DFT results

With r2SCAN+rVV10, we obtain for As2SeTe2 in R-3m a density of 6.035 g/cm³, a mean distance to the nearest neighbour of 2.803 Å, a lattice constant a of 3.954 Å, a lattice constant c of 29.50 Å and a mean distance from the As site to its 6 nearest neighbours of 2.813 Å.
With HISS, we obtain for MoTiTa2Si4 in Pmm2 (uniaxially strained by +1% along [010]) a calculated band gap of 0.00 eV.
Calculations on LiO in Cmce with QSGW yield a calculated band gap of 8.24 eV. Experiment gives LiO (P63/mmc) an optical gap of 3.0 eV (powder, 295 K, UV/Vis diffuse reflectance).
With HSE06, we obtain for Rh2Pd2SbAs in P4mm (-1% uniaxial strain along [110]) a calculated band gap of 0.00 eV.
Calculations on Zr3MoSe6Te2 in P3m1 (P = 4.5 GPa) with rev-vdW-DF2 yield a volume of 22.6 Å³/atom.
Calculations on Fe6Mn in C2/m with r²SCAN (remark: not the ground state; doubtful: it relaxed to a cell whose proportions differ from the given one's by over 8%; without LO-TO splitting) yield a highest zone-center phonon frequency of 287 cm-1.
Calculations on HfMg2GeO6 in R3 (uniaxially strained by +3.6% along [0001]) with PBEsol yield a volume of 10.8 Å³/atom.
With r²SCAN, we obtain for Cu6LaAs2 in P4/mmm a volume of 15.5 Å³/atom.
Calculations on Hf2ZrSnS8 in P1 (at 0.5 GPa) with evGW@r2SCAN yield a calculated smallest direct gap of 1.949 eV.
With rev-vdW-DF2, we obtain for ScCaSb2 in I4/mmm a density of states within about 0.2 eV of the Fermi level of 0.774 states/eV per atom.
Calculations on W3VN5 in Cm (same cell size and shape as Nb3VN5) with LDA yield a net magnetic moment of 0.14 μB/atom.
With r²SCAN, we obtain for Zr6RuSe in P-1 a calculated band gap of 0.00 eV.
With PBEsol0, we obtain for GaAl2Sc2N5 in R-3m an elastic constant C33 of 559.0 GPa, an elastic constant C44 of 139.1 GPa, a Poisson's ratio (Hill average) of 0.237, a longitudinal speed of sound in a polycrystal of 9.745 km/s, a transverse speed of sound in a polycrystal of 5.721 km/s and an elastic Debye temperature of 891.5 K.
Calculations on C7H4BrNO in P21 with HSE06+D3 yield a lattice constant a of 3.904 Å, a lattice constant b of 9.560 Å, a lattice constant c of 9.107 Å, a density of 1.959 g/cm³, a mean distance to the nearest neighbour of 1.231 Å and a β of the conventional cell of 98.98 °. In experiments on C7H4BrNO (P21), a = 3.826, b = 9.615, c = 8.996 Å (single crystal, 100 K, single-crystal diffraction, on the paper's own axes).
Calculations on In4Ni in I41/amd (same cell size and shape as AuIn4) with PBEsol yield a mean distance to the nearest neighbour of 2.699 Å and a mean distance from the Ni site to its 8 nearest neighbours of 2.699 Å.
With r²SCAN, we obtain for Cr4Mo2NbZrC4 in I4mm a density of states within about 0.4 eV of the Fermi level of 0.605 states/eV per atom.
With PBEsol, we obtain for CoMn3V2Ge2 in R3m a calculated band gap of 0.00 eV.
Calculations on WAs in Pnma with r²SCAN yield a longest distance from W to its first shell of neighbours of 2.821 Å.
Calculations on Al2CoIr2VTi2 in P-4m2 (ordering with P-4m2 symmetry, 33% of pairs unlike) with PBEsol yield a volume of 13.5 Å³/atom.
With HSE06, we obtain for Ni2LaS4 in I41/a (↑↓↑↓ spin stacking of (001) planes) a net magnetic moment of 0.14 μB/atom.
Calculations on CoIrTi2 in R-3m with PBEsol yield a lattice constant a of 4.275 Å, a lattice constant c of 10.47 Å, a density of 10.42 g/cm³ and a mean distance to the nearest neighbour of 2.617 Å.
Calculations on Sn4CGe3 in P3m1 with SevenNet-l3i5 (machine-learned potential) yield a shear modulus (Hill average) of 15.30 GPa, a Young's modulus (Hill average) of 41.92 GPa, an elastic constant C11 of 67.24 GPa, an elastic constant C12 of 35.45 GPa, an elastic constant C13 of 49.49 GPa and an elastic constant C33 of 102.9 GPa.
Calculations on Au2CuAgIn4Te8 in Amm2 (+3% biaxial strain in the (001) plane, other dimensions held) with HSE06 yield a calculated smallest direct gap of 0.184 eV.
With PBEsol, we obtain for Cu5Pt4Co3 in P3m1 (uniaxially strained by +1.5% along [11-20], zero transverse strain) a calculated band gap of 0.00 eV.